Computed values

Mg4ZnCdO6 (Cm)
functional: LAK
remark: doubtful: it includes the strain energy of another functional's geometry
formation energy from the elements: -2.5 eV atom⁻¹

Pb3 S2 Se1 (P$\bar{3}$m1), neutral Pb antisite on the Se site, 36 atoms per supercell, pure elements as reference
functional: WC
remark: doubtful: it includes the strain energy of another functional's geometry
E$_f$: 3.1 eV

Pt3 S3 Se2 Te1 (Cm), In replacing Pt (next to 3 S, 1 Se and 2 Te), 1 of 9 replaced
functional: r2SCAN meta-GGA
D(E) averaged from about 0.4 eV below to about 0.4 eV above E$_F$: 0.185 states/eV per atom

La3YAl4O12 (Im-3m)
functional: HSE06 hybrid DFT
remark: doubtful: it includes the strain energy of another functional's geometry
enthalpy of mixing ΔH$_{mix}$ from the Pm$\bar{3}$m end members LaAlO$_3$ and YAlO$_3$: 3.939 meV atom⁻¹

hexagonal GST-124 (R$\bar{3}$m), neutral Sb antisite on the Te site (next to 3 Ge and 3 Te), 28 atoms/cell
functional: r2SCAN meta-GGA
D(E) averaged from about 0.4 eV below to about 0.4 eV above E$_F$: 0.437 states/eV per atom

C40 TaSi2 (P6222), (0001) surface, 8.7 Å film
functional: PET-MAD-S 1.6 (machine-learned potential)
γ$_{surf}$: 2.3 J/m2

Au1 Pd1 (Pm$\bar{3}$m), (110) surface, 13.7 Å thick
functional: LDA (VWN)
D(E) averaged from about 0.2 eV below to about 0.2 eV above E$_F$: 0.765 states/eV per atom

Al1 As6 Ga5 (P3m1), neutral As antisite on the Ga site (site 3 of 5), 36 atoms/cell
functional: DFT (PBEsol)
calculated HOMO-LUMO gap: 0.019 eV

antifluorite dirubidium telluride, neutral Rb vacancy, 24 atoms/cell
functional: DFT (PBEsol)
avg. 1NN radial relaxation around the defect (+ outward, − inward): 0.117 Å
maximum atomic displacement in the host lattice: 0.161 Å

GaAl2Sb3 (P3m1), (11-20) surface, 6.5 Å film
functional: r2SCAN+rVV10
ionization potential (IP): 5.0 eV

H3 I1 Sr2 (P$\bar{3}$m1), Te replacing I, 1 of 4 replaced
functional: HSEsol
remark: doubtful
net spin magnetic moment per cell: 0.498 μ_B
highest spin moment of any atom: 0.098 μ_B

B4 magnesium selenide, (11$\bar{2}$0) surface, 4.2 Å thick
functional: optB88-vdW
remark: doubtful: it includes the strain energy of another functional's geometry
γ$_{surf}$: 0.5 J/m2

ordered LiBa$_{0.5}$Sr$_{0.5}$F$_3$ (P4/mmm), Cd replacing Li, dopant: Cd, 25%
functional: DFT (PBEsol)
a: 3.898 Å
c-axis lattice parameter: 9.835 Å
mean distance between the dopant and its 6 nearest neighbours: 2.479 Å
volumetric strain based on volume per atom: 26.50 %

ordered Zr$_{0.5}$Ti$_{0.5}$SiO$_4$ (Pm)
functional: rSCAN
remark: doubtful
electron effective mass m*: 2.75 m₀

Ru, (0001) film, about 9 Å thick, with Pd for the outermost Ru
functional: DFT (PBE)
vacuum work function: 5.1 eV

iridium tribromide (IrBr$_3$) (C2/m), 2D form, 2 layers thick
functional: r2SCAN+D3(BJ)
energy of cleavage: 0.2 J/m2

Se4 Sn1 Ti1, 2D form
functional: PET-MAD-S 1.6 (machine-learned potential)
formation energy from the elements: -0.8 eV atom⁻¹

GeCrTe3, sheet
functional: PBE+U
electron affinity (EA): 4.4 eV

Pb1 S2 Sn1 (R$\bar{3}$m), (10$\bar{1}$0) surface, 5.9 Å thick
functional: DFT (PBE)
ionization potential (IP): 4.3 eV

Hf3 S4 Se2, Br replacing S (site 1 of 2) in a sheet, dopant: Br, 12.5%
functional: DFT (PBE)
remark: doubtful
vacuum work function: 4.7 eV

C2 Si1 Ta1 (P3m1), Ga replacing Si (site 2 of 3), 1 of 12 replaced
functional: r2SCAN meta-GGA
D(E) averaged from about 0.4 eV below to about 0.4 eV above E$_F$: 0.207 states/eV per atom

CsCl-type TiRu
functional: DFT-LDA
D(E) averaged from about 0.2 eV below to about 0.2 eV above E$_F$: 0.265 states/eV per atom
average Fermi velocity: 7.059 10⁵ m/s

rock salt yttrium(III) nitride (Fm$\bar{3}$m), (001) surface, 7.3 Å thick
functional: BLYP
ionization potential (IP): 2.6 eV

ZrSi2N4 (I-42d)
functional: DFT (PBE)
calculated band-gap energy: 2.8 eV

Co2 Ni1 Si6 (I4/mmm), (100) surface, 3.8 Å thick
functional: DFT (PBE)
remark: doubtful: it includes the strain energy of another functional's geometry
γ$_{surf}$: 1.5 J/m2

Rh3Ir (Pmm2)
functional: DFT (PBE)
average volume per atom: 14 Å^3/atom

rock salt tantalum(IV) carbide (Fm$\bar{3}$m), (110) surface, 9.4 Å thick
functional: DFT (PBEsol)
γ$_{surf}$: 3.6 J/m2
lab value: TaC (phase not stated): mean surface energy = 1.29 J/m² (1373 K)

cubic SrTiO3 (Pm-3m), Nb substituting for Ti, 1 in 8
functional: WC
remark: doubtful
net spin magnetic moment per cell: 0.003 μ_B
highest spin moment of any atom: 0.001 μ_B

monoclinic copper germanium sulphide, (010) surface, 17.0 Å thick
functional: r2SCAN+D3(BJ)-ATM
calculated band-gap energy: 0.7 eV
lab value: bulk Cu2GeS3 (Cc): band gap = 1.59 eV (exciton photoluminescence)

Fe2GeSi (P-6m2)
functional: PET-OMat-S (machine-learned potential)
Voigt–Reuss–Hill shear modulus: 87.49 GPa
Young's modulus (Voigt–Reuss–Hill average): 222.3 GPa
second-order elastic constant C$_{11}$: 297.6 GPa
second-order elastic constant C$_{12}$: 142.5 GPa
second-order elastic constant C$_{13}$: 74.28 GPa
second-order elastic constant C$_{33}$: 283.1 GPa

wurtzite aluminum monophosphide, (10$\bar{1}$0) surface, 6.7 Å thick
functional: r2SCAN meta-GGA
ionization potential (IP): 6.0 eV

antimony arsenide (SbAs) (R3m), (11$\bar{2}$0) surface, 4.0 Å thick
functional: DFT-LDA
vacuum work function: 4.6 eV